Q: What does vdW-DF2 give for Zr2AlN (No. 160)?
A: The mean atomic volume is 17.5 A^3/atom.

Q: What does SCAN0 give for K2MgH4 (No. 139)?
A: The calculated energy gap is 5.55 eV.

Task: estimate the MGGAC result for MgVO2 (No. 12) (under uniaxial strain of +2% in the [100] direction, other dimensions fixed).
Answer: total magnetic moment per atom 0.00 μ_B/atom

Q: What does MACE-MPA-0 (machine-learned potential) give for TiNiCuAl (No. 216) ((001)-plane biaxial strain: +0.5%)?
A: The lowest ω_opt(Γ) (< 0 if imaginary) is 117.1 cm^-1.

Q: What does HISS give for RbYSTe (No. 160)?
A: The mean atomic volume is 31.9 A^3/atom.

Task: estimate the DFT-r2SCAN result for LT-zirconium molybdate (under uniaxial strain of +2% in the [010] direction, other dimensions fixed).
Answer: static dielectric constant 11.6

Task: estimate the vdW-DF-cx result for Sn4CdS3Se2 (No. 107).
Answer: heat of formation -0.63 eV atom⁻¹

Task: estimate the DFT-PBEsol result for Cu2CdSnSe3S (No. 8).
Answer: calculated energy gap 0.00 eV

Task: estimate the DFT-PBEsol result for MgSc2C (No. 166) (fixed MgSc2O cell).
Answer: ρ(300 K) 30.7 μΩ·cm

Task: estimate the DFT-HSE06 result for Pt2ZrS4Te2 (P3m1) (on the lattice of Hf2ZrS4Te2).
Answer: DOS near E_F (about ±0.2 eV) 0.073 states/eV per atom

Task: estimate the DFT-PBEsol result for Sc3Ag2Zn (No. 123).
Answer: mean atomic volume 18.9 A^3/atom

Q: What does SevenNet-0 (machine-learned potential) give for Au5In (No. 189) (remark: doubtful: it relaxed to a cell whose proportions differ from the given one's by over 8%)?
A: The modulus of rigidity (Hill average) is 8.74 GPa, the Young's modulus E in the Hill approximation is 25.58 GPa, the C11 is 158.8 GPa, the C12 is 130.1 GPa, the C13 is 110.7 GPa and the C33 is 106.0 GPa.

Task: estimate the DFT-PBEsol result for Cd2Zn6S5Se3 (No. 156) (remark: without LO-TO splitting).
Answer: highest-frequency Γ mode without LO–TO splitting 335 cm^-1

Task: estimate the HSE12s result for MnGaGe (No. 129).
Answer: DOS near E_F (about ±0.2 eV) 0.250 states/eV per atom, spin polarization around the Fermi energy 16.42 % and largest single-site spin moment (m_max) 4.413 μ_B
Experimentally, it has an ordered moment of 1.66 μB (Cu2Sb type, for Mn, M(I) site).

Task: estimate the DFT-r2SCAN result for CrMn2Ga (No. 225) ((001)-plane biaxial strain: +1.2%) (remark: doubtful: the run may have ended in a false, metastable or unconverged electronic or spin state; without LO-TO splitting).
Answer: highest-frequency Γ mode without LO–TO splitting 250 cm^-1

Q: What does DFT (LDA) give for NbRu3 (No. 194)?
A: The DOS near E_F (about ±0.2 eV) is 1.327 states/eV per atom.

Q: What does DFT-HSE06 give for magnesium telluride (No. 136)?
A: The calculated E_g^dir is 3.275 eV.
Measurements on MgTe (F-43m) find a band gap of 3.6 eV.

Task: estimate the WC result for VCo2 (No. 71).
Answer: total magnetic moment per atom 0.49 μ_B/atom

Task: estimate the DFT-r2SCAN result for Sn3CSi (No. 160).
Answer: calculated density 5.569 g/cc, mean nearest-neighbour (NN) spacing 2.322 angstrom, lattice parameter along the a axis 3.722 angstrom, unit-cell parameter c 59.08 angstrom and average distance from the C site to its 4 nearest neighbors 2.208 angstrom

Task: estimate the rSCAN result for Ti2Ga (Immm) (remark: doubtful: it includes the strain energy of another functional's geometry).
Answer: heat of formation -0.41 eV atom⁻¹
Measurements on Ti2Ga (P63/mmc) find a formation enthalpy of -117 kJ/mol (powder, 298 K, direct synthesis calorimetry).

Task: estimate the DFT-PBEsol result for MgPbSSe (No. 160).
Answer: C13 46.45 GPa, C33 104.1 GPa, C44 41.68 GPa, Poisson's ratio from the Hill-averaged bulk and shear moduli 0.280, polycrystalline P-wave velocity 4.144 km/s and S-wave velocity of the polycrystalline material 2.292 km/s

Q: What does DFT-HSE06 give for Ti2FeIr2PtAl2 (No. 115)?
A: The S-wave velocity of the polycrystalline material is 3.016 km/s and the θ_D from elastic constants is 413.8 K.

Q: What does PET-OMat-S (machine-learned potential) give for Mg4STe3 (No. 156)?
A: The mean atomic volume is 31.4 A^3/atom.

Task: estimate the SevenNet-l3i5 (machine-learned potential) result for NaSr2Nb3O10 (No. 123) (remark: doubtful: the cell is unstable against strain in DFT).
Answer: C11 253.0 GPa, C12 27.55 GPa, C13 49.77 GPa, C33 113.7 GPa and C44 -802.7 GPa